CuVZr (space group Imma) was studied in LDA (remark: doubtful: it includes the strain energy of another functional's geometry), where its heat of formation equals 0.02 eV per atom. Within revPBE0, Ge2N2O (space group Cmc2_1) (+3% [010] uniaxial strain, lateral dimensions fixed) is found to have a computed energy gap of 5.12 eV. SnV3 (space group P4/mmm) was studied in r2SCAN+SOC, where its volume per atom equals 15.1 Å³/atom. Experimentally, SnV3 (Pm-3n) has a volume of 15.44 Å³/atom (diffraction). Within MACE-MPA-0 (machine-learned potential), FeNi5 (space group P2/m) is found to have a volume per atom of 11.1 Å³/atom. Within r2SCAN, GaInO3 (space group R3c) (biaxially strained by +1.5% in the (0001) plane, cell otherwise fixed) is found to have an E(ε) − E(0) of 7.625 meV per atom and an average in-plane normal stress (+ tensile, − compressive) of 7.161 GPa. Within HSE06, AcAg2BS4 (space group I222) ([100] axis strained uniaxially by -3.6%) (remark: without LO-TO splitting) is found to have a highest phonon wavenumber at q = 0 (without LO–TO splitting) of 661 1/cm. Within r2SCAN, GaNbO4 (gallium orthoniobate) (space group C2/m) is found to have an average Ga-site bond length (6 nearest neighbors) of 1.991 Å. Cu2Ga2ScY (space group P-3m1) (under 3 GPa) was studied in LDA, where its volume per atom equals 16.3 Å³/atom.